HSE06 gives Ta3SeIBr6 [P3m1] a calculated minimum direct band gap of 1.52 eV, a bandgap calculated with spin–orbit coupling (SOC) of 1.53 eV and a calculated spin-orbit-corrected direct band-gap energy of 1.53 eV.
GW (G0W0@r²SCAN) predicts that Sr2BN2Br [R-3m] has a calculated minimum direct band gap of 4.76 eV, a Z_VBM of 0.78, a QP weight at the CBM of 0.85, a bandgap calculated with spin–orbit coupling (SOC) of 4.31 eV and a calculated spin-orbit-corrected direct band-gap energy of 4.76 eV.
Measurements on RuSi4P4 (P1) find a band gap of 1.9 eV (powder, diffuse reflectance). GW (G0W0@r²SCAN) predicts that RuSi4P4 [P1] has a calculated minimum direct band gap of 2.38 eV, a Z_VBM of 0.75, a QP weight at the CBM of 0.78, a bandgap calculated with spin–orbit coupling (SOC) of 1.94 eV and a calculated spin-orbit-corrected direct band-gap energy of 2.37 eV.
HSE06 predicts that C19H13BrO3S [P-1] has a calculated minimum direct band gap of 3.59 eV and a bandgap calculated with spin–orbit coupling (SOC) of 3.54 eV.
HSE06 predicts that Rb2Pb2S3 [C2/c] has a calculated minimum direct band gap of 2.67 eV, a bandgap calculated with spin–orbit coupling (SOC) of 2.26 eV and a calculated spin-orbit-corrected direct band-gap energy of 2.58 eV.
HSE06 predicts that KCdCrCl6 [P-31c] has a calculated minimum direct band gap of 4.23 eV.
In experiments on Cs2SnS14 (P21/c), the band gap is 2.44 eV. HSE06 gives Cs2SnS14 [P21/c] a calculated minimum direct band gap of 2.43 eV, a bandgap calculated with spin–orbit coupling (SOC) of 2.43 eV and a calculated spin-orbit-corrected direct band-gap energy of 2.43 eV.
r2SCAN gives Cs2PtC2 [P-3m1] a calculated minimum direct band gap of 1.44 eV and a bandgap calculated with spin–orbit coupling (SOC) of 0.95 eV.
HSE06 gives Ca3SbBr3 [Pm-3m] a calculated minimum direct band gap of 2.45 eV, a bandgap calculated with spin–orbit coupling (SOC) of 2.27 eV and a calculated spin-orbit-corrected direct band-gap energy of 2.27 eV.
HSE06 gives ordered Cs3AuBr1.5Cl0.5 [C2/m] a calculated minimum direct band gap of 3.88 eV, a bandgap calculated with spin–orbit coupling (SOC) of 3.74 eV and a calculated spin-orbit-corrected direct band-gap energy of 3.84 eV.
HSE06 gives Lu6UO12 [R-3] a calculated minimum direct band gap of 3.66 eV, a bandgap calculated with spin–orbit coupling (SOC) of 3.48 eV and a calculated spin-orbit-corrected direct band-gap energy of 3.52 eV.
r2SCAN predicts that RbK2PtO4 [I-4m2] has a calculated minimum direct band gap of 0.95 eV and a bandgap calculated with spin–orbit coupling (SOC) of 0.80 eV.
r²SCAN+rVV10 predicts that C6H4ClNO3 [P21/c] has a calculated minimum direct band gap of 3.31 eV.
HSE06 gives Cs2La2ZrSe6 [C2/m] a calculated minimum direct band gap of 2.70 eV, a bandgap calculated with spin–orbit coupling (SOC) of 2.38 eV and a calculated spin-orbit-corrected direct band-gap energy of 2.68 eV.
HSE06 predicts that Y2ZnRhO6 [P21/c] has a calculated minimum direct band gap of 1.59 eV.
HSE06 predicts that molybdenum oxide tetrachloride (MoOCl4) [P-1] has a calculated minimum direct band gap of 2.40 eV and a bandgap calculated with spin–orbit coupling (SOC) of 2.35 eV.
HSE06 gives RbKAsH [Cm] a calculated minimum direct band gap of 1.96 eV and a bandgap calculated with spin–orbit coupling (SOC) of 1.80 eV.
r2SCAN gives C-type indium metaphosphate a calculated minimum direct band gap of 5.45 eV.
HSE06 gives BaLaBi2S6 [P21/c] a calculated minimum direct band gap of 1.92 eV, a bandgap calculated with spin–orbit coupling (SOC) of 1.01 eV and a calculated spin-orbit-corrected direct band-gap energy of 1.55 eV.
r²SCAN+rVV10 predicts that K2ThP2 [P-3m1] has a calculated minimum direct band gap of 1.55 eV and a bandgap calculated with spin–orbit coupling (SOC) of 1.39 eV.
HSE06 predicts that AgXeF9 [I4/m] has a calculated minimum direct band gap of 3.61 eV, a bandgap calculated with spin–orbit coupling (SOC) of 3.56 eV and a calculated spin-orbit-corrected direct band-gap energy of 3.56 eV.
HSE06 predicts that Hg2NiF8 [C2/m] has a calculated minimum direct band gap of 2.46 eV and a bandgap calculated with spin–orbit coupling (SOC) of 2.31 eV.
r²SCAN+U gives KCu2H3P2O8F2 [C2/m] a calculated minimum direct band gap of 2.54 eV.
r2SCAN gives Na3PdIn3O8 [R-3m] a calculated minimum direct band gap of 2.49 eV.